Computed values

compound; symmetry; case; method; remark; result; expt.
tetragonal NaPb5; P-421m; -; r2SCAN meta-GGA; -; near-Fermi-level density of states (DOS, window half-width ≈ 0.4 eV) 0.364 states/eV per atom; -
trigonal Ti2Ta; P3m1; -; DFT-LDA; -; near-Fermi-level density of states (DOS, window half-width ≈ 0.4 eV) 1.593 states/eV per atom; -
NbW2MoS8; Pmm2; +3% biaxial strain in the (010) plane, other dimensions held; r2SCAN+D3(BJ); -; "near-Fermi-level density of states (DOS, window half-width ≈ 0.4 eV) 0.211 states/eV per atom; strain energy Es 27.25 meV per atom; ⟨σ∥⟩ (tension positive) 7.818 GPa"; -
trigonal Sc2YN3; P-3m1; lattice parameters set to Sc2InN3 values; DFT (PBEsol); -; near-Fermi-level density of states (DOS, window half-width ≈ 0.4 eV) 0.043 states/eV per atom; -
tetragonal TaVO4; P-421m; spin polarization neglected; DFT-LDA; -; near-Fermi-level density of states (DOS, window half-width ≈ 0.4 eV) 0.732 states/eV per atom; -
monoclinic Ta2Nb5P7; C2/m; -; DFT (PBEsol); -; near-Fermi-level density of states (DOS, window half-width ≈ 0.4 eV) 0.598 states/eV per atom; -
monoclinic PbSiGe2; Cm; -; DFT (PBEsol); -; near-Fermi-level density of states (DOS, window half-width ≈ 0.4 eV) 0.171 states/eV per atom; -
orthorhombic In3Na5O4; Pmm2; uniaxially strained by +1% along [010]; revPBE; doubtful; near-Fermi-level density of states (DOS, window half-width ≈ 0.4 eV) 0.126 states/eV per atom; -
tetragonal Ba2Cu3O4Cl2; I4/mmm; strained +1.5% in shear between [001] and [100]; DFT-LDA; -; "near-Fermi-level density of states (DOS, window half-width ≈ 0.4 eV) 0.286 states/eV per atom; strain energy Es 0.199 meV per atom; stress in shear 0.229 GPa"; -
monoclinic Pt5Ni3Ge2Si6; Pm; uniaxially strained by +2.25% along [100], zero transverse strain; r2SCAN meta-GGA; -; near-Fermi-level density of states (DOS, window half-width ≈ 0.4 eV) 0.292 states/eV per atom; -
cubic SiAs2 (silicon diarsenide); Pa-3; lattice parameters set to SiP2 values; DFT (PBEsol); -; "near-Fermi-level density of states (DOS, window half-width ≈ 0.4 eV) 0.147 states/eV per atom; G_VRH 89.42 GPa; VRH-averaged elastic modulus E 232.1 GPa; elastic tensor component C11 297.9 GPa; elastic tensor component C12 137.9 GPa; elastic tensor component C44 96.31 GPa"; -
tetragonal Fe (iron); I4/mmm; uniaxially strained by +2.4% along [001], zero transverse strain; DFT (PBE); -; "near-Fermi-level density of states (DOS, window half-width ≈ 0.4 eV) 1.228 states/eV per atom; highest Γ-point phonon frequency of the simulation cell 266.4 cm^-1; maximum site-projected spin moment 1.677 μB; tension-positive uniaxial stress 5.907 GPa"; unstrained Fe (γ (fcc)): ordered moment 0.7 μB (for Fe, precipitates in fcc copper, 1.5-4.6 K, neutron diffraction)
hexagonal Sn3ReS8; P-6m2; lattice parameters set to Mo3ReS8 values; WC; -; near-Fermi-level density of states (DOS, window half-width ≈ 0.4 eV) 0.593 states/eV per atom; -
hexagonal NbSn3S8; P-6m2; lattice parameters set to NbSn3Se8 values; PBE+D3(BJ); doubtful; near-Fermi-level density of states (DOS, window half-width ≈ 0.4 eV) 0.365 states/eV per atom; -
B6N5Sb; Cm; -; revPBE; doubtful; near-Fermi-level density of states (DOS, window half-width ≈ 0.4 eV) 0.140 states/eV per atom; -
Hf2MoWFe8; P3m1; -; DFT (PBEsol); doubtful; "near-Fermi-level density of states (DOS, window half-width ≈ 0.4 eV) 1.268 states/eV per atom; degree of spin polarisation around EF 2.43 %; maximum site-projected spin moment 1.144 μB"; -
hexagonal MnB2 (manganese diboride); P6/mmm; -; DFT (PBE); -; "near-Fermi-level density of states (DOS, window half-width ≈ 0.4 eV) 0.254 states/eV per atom; maximum site-projected spin moment 2.230 μB"; ordered moment 2.6 μB (powder, for Mn, neutron diffraction)
GeFe2O4; Fd-3m; at 6 GPa; DFT (PBE); -; "near-Fermi-level density of states (DOS, window half-width ≈ 0.4 eV) 0.462 states/eV per atom; degree of spin polarisation around EF -99.03 %; maximum site-projected spin moment 3.391 μB"; GeFe2O4 (Fd-3m): ordered moment 4.05 μB (for Fe, the largest amplitude of a modulated moment, at 1.8 K, by neutron diffraction, on a powder)
orthorhombic ZrNbN2; Imma; -; r2SCAN meta-GGA; -; near-Fermi-level density of states (DOS, window half-width ≈ 0.4 eV) 0.385 states/eV per atom; -
hexagonal Ta2HfSnS4; P-6m2; -; DFT (PBEsol); -; near-Fermi-level density of states (DOS, window half-width ≈ 0.4 eV) 0.485 states/eV per atom; -
TiTaNb5N7; I4mm; at 8 GPa; DFT (PBEsol); -; near-Fermi-level density of states (DOS, window half-width ≈ 0.4 eV) 0.433 states/eV per atom; -
cubic Mn4Ni3Pd; Im-3m; at 12 gigapascals; DFT-LDA; -; "near-Fermi-level density of states (DOS, window half-width ≈ 0.4 eV) 0.916 states/eV per atom; maximum site-projected spin moment 2.850 μB"; -
orthorhombic ReMo3Se8; Imm2; -; GFN1-xTB (tight binding); doubtful: it relaxed to a cell whose proportions differ from the given one's by over 8%; near-Fermi-level density of states (DOS, window half-width ≈ 0.4 eV) 0.258 states/eV per atom; -
monoclinic B3N2As; C2/m; lattice parameters set to B3N2P values; DFT-LDA; -; near-Fermi-level density of states (DOS, window half-width ≈ 0.4 eV) 0.146 states/eV per atom; -
Sn5Ge7; P3; +2.4% shear strain between [0001] and [11-20]; PW91; -; near-Fermi-level density of states (DOS, window half-width ≈ 0.4 eV) 0.105 states/eV per atom; -
α-titanium aluminum carbide 312; -; -; optB88-vdW; -; near-Fermi-level density of states (DOS, window half-width ≈ 0.4 eV) 0.332 states/eV per atom; -
trigonal Re4S5Se3; P3m1; -; r2SCAN meta-GGA; -; near-Fermi-level density of states (DOS, window half-width ≈ 0.4 eV) 0.734 states/eV per atom; -
hexagonal SbB2N3; P63/mmc; -; rev-vdW-DF2; -; near-Fermi-level density of states (DOS, window half-width ≈ 0.4 eV) 0.378 states/eV per atom; -
monoclinic Ti2CoPtSi2; P21/m; uniaxially strained by +1.2% along [100]; DFT (PBEsol); -; "near-Fermi-level density of states (DOS, window half-width ≈ 0.4 eV) 0.652 states/eV per atom; strain energy Es 1.265 meV per atom; tension-positive uniaxial stress 2.733 GPa"; -
fcc cobalt; -; spin polarization neglected; r2SCAN meta-GGA; -; near-Fermi-level density of states (DOS, window half-width ≈ 0.4 eV) 2.056 states/eV per atom; -
orthorhombic Mo3ReS8; Pmm2; biaxial ε∥ = -4.5%, (010) plane; GFN1-xTB (tight binding); doubtful: it relaxed to a cell whose proportions differ from the given one's by over 8%; "near-Fermi-level density of states (DOS, window half-width ≈ 0.4 eV) 0.246 states/eV per atom; strain energy Es 42.59 meV per atom; ⟨σ∥⟩ (tension positive) -8.824 GPa"; -
ZrTa2C3; C2/m; +0.75% biaxial strain in the (001) plane; revPBE; -; near-Fermi-level density of states (DOS, window half-width ≈ 0.4 eV) 0.292 states/eV per atom; -